First-principles data

Crystal & Symmetry & Case & Method & Remark & Result & observed \\
\hline
tetragonal calcium zirconium iridium silicide CaZrIr4Si4 & P4/mmm & Bi dopant on a Si site (site 2 of 2), 1 of 16 replaced & TM & - & mean density of states in a window of roughly ±0.4 eV centred on E_F 0.305 states/eV per atom & - \\
triclinic ordered W0.75Mo0.25S0.75Te1.25 & P1 & neutral S vacancy (site 1 of 3), 24-atom supercell, elemental reference states & DFT-r2SCAN & doubtful: it includes the strain energy of another functional's geometry & energy of formation 3.53 eV & - \\
tetragonal Cu2YLaO2Te2 & P4mm & neutral La vacancy, 32-atom supercell, elemental reference states & MACE-MPA-0+D3(BJ) (machine-learned potential) & - & energy of formation 7.55 eV & - \\
cubic intermetallic RhPtNiGa & F-43m & - & N12 & - & magnetic moment 0.21 μ_B/atom & - \\
HfPtCuIn & F-43m & - & DFT-HSE06 & - & mean density of states in a window of roughly ±0.2 eV centred on E_F 0.230 states/eV per atom; Fermi-surface average of v_F 5.319 10⁵ m/s & - \\
tetragonal ordered Cd0.25Hg0.5Zn0.25Te & P-42m & Ag dopant on a Zn site, 1 of 4 replaced & DFT (LDA) & doubtful: it includes the strain energy of another functional's geometry & substitutional energy 0.97 eV & - \\
Mn3Ga & - & (10-10) film, about 9 Å thick, with Al for the outermost Ga & DFT-HSE06 & doubtful: the result may owe much to the strain of another method's geometry & mean density of states in a window of roughly ±0.2 eV centred on E_F 0.426 states/eV per atom; electron spin polarization in an energy window around E_F -43.21 % & - \\
Au6Ag5Ge & Immm & (001) surface, 12.2 Å film & SG4 & doubtful: it includes the strain energy of another functional's geometry & surface energy σ 1.18 J/m² & - \\
hexagonal intermetallic FeZn2Al3Ga3 & P-62m & - & MS-B86bl & doubtful: it includes the strain energy of another functional's geometry & FeZn2Al6–FeZn2Ga6 mixing energy (P-62m endmembers as reference) -16.26 meV per atom & - \\
WC-type VN & P-6m2 & - & DFT-PBEsol & - & average volume per atom 8.3 Å³/atom & VN (Fm-3m): volume 8.79 Å³/atom (diffraction) \\
trigonal ordered In0.75Al0.25As0.25Sb0.75 & P3m1 & S dopant on an As site, 1 of 4 replaced & DFT-PBEsol & - & substitutional energy -0.11 eV & - \\
Mo3Te4 & R-3 & Bi substituting for Mo, 1 in 12 & vdW-DF2 & doubtful: it includes the strain energy of another functional's geometry & substitutional energy 2.28 eV & - \\
orthorhombic intermetallic SrMg6La5 & Immm & (001) facet, 8.4 Å thin film & DFT-HSE06 & - & workfunction 3.32 eV & - \\
Cd2HgZnS4 & I-4 & neutral Hg vacancy, 32-atom cell & DFT (LDA) & - & computed largest gap near E_F 0.812 eV; computed HOMO-LUMO energy gap ΔE_HL 0.000 eV & - \\
LiLaGe2 & Pnma & - & DFT-r2SCAN & - & computed E_gap 0.00 eV & - \\
rhombohedral intermetallic Rh2AgSn4 & R-3m & (10-11) facet, 10.9 Å thin film & r2SCAN+D3(BJ) & - & workfunction 4.42 eV & - \\
orthorhombic hafnium tin sulfide HfSnS4 & Pmc2_1 & - & vdW-DF-cx & doubtful: the gap is so narrow that the bands may be inverted & average electron effective mass 0.62 m₀ & - \\
rhombohedral ordered AlAs0.6Sb0.4 & R3m & - & r2SCAN+SOC & - & directional harmonic mean hole mass ⟨1/m_h*⟩⁻¹ 0.229 m₀ & - \\
trigonal ReMo3S4Se4 & P3m1 & I dopant on a Se site (site 3 of 4), 1 of 12 replaced & rVV10 & - & mean density of states in a window of roughly ±0.4 eV centred on E_F 0.481 states/eV per atom & - \\
tetragonal ordered Cd0.5Hg0.5S & P-4m2 & (100) facet, 14.5 Å thin film & HISS & - & conduction band minimum below the vacuum level 4.60 eV & - \\
trigonal intermetallic RuGa2Al6 & P31m & neutral Ga vacancy, 27-atom supercell, elemental reference states & DFT-r2SCAN & - & energy of formation 1.32 eV & - \\
Cs2NpBr6 & Fm-3m & S substituting for Br, 1 in 24 & DFT-PBEsol & not the ground state & total spin magnetic moment of the cell 11 Bohr magnetons; largest atomic spin magnetic moment 2.978 Bohr magnetons & - \\
MgCd2Zn2O5 & I-4m2 & Cu substituting for Zn, 1 in 10 & DFT-r2SCAN & - & a-axis length 3.365 angstrom; c 23.70 angstrom; mean distance between the dopant and its 4 nearest neighbours 1.972 angstrom; relative variation of the volume per atom -0.123 % & - \\
rhombohedral Ga3B2NP4 & R3m & (11-20) facet, 3.4 Å thin film & optPBE-vdW & doubtful: it includes the strain energy of another functional's geometry & surface energy σ 0.60 J/m² & - \\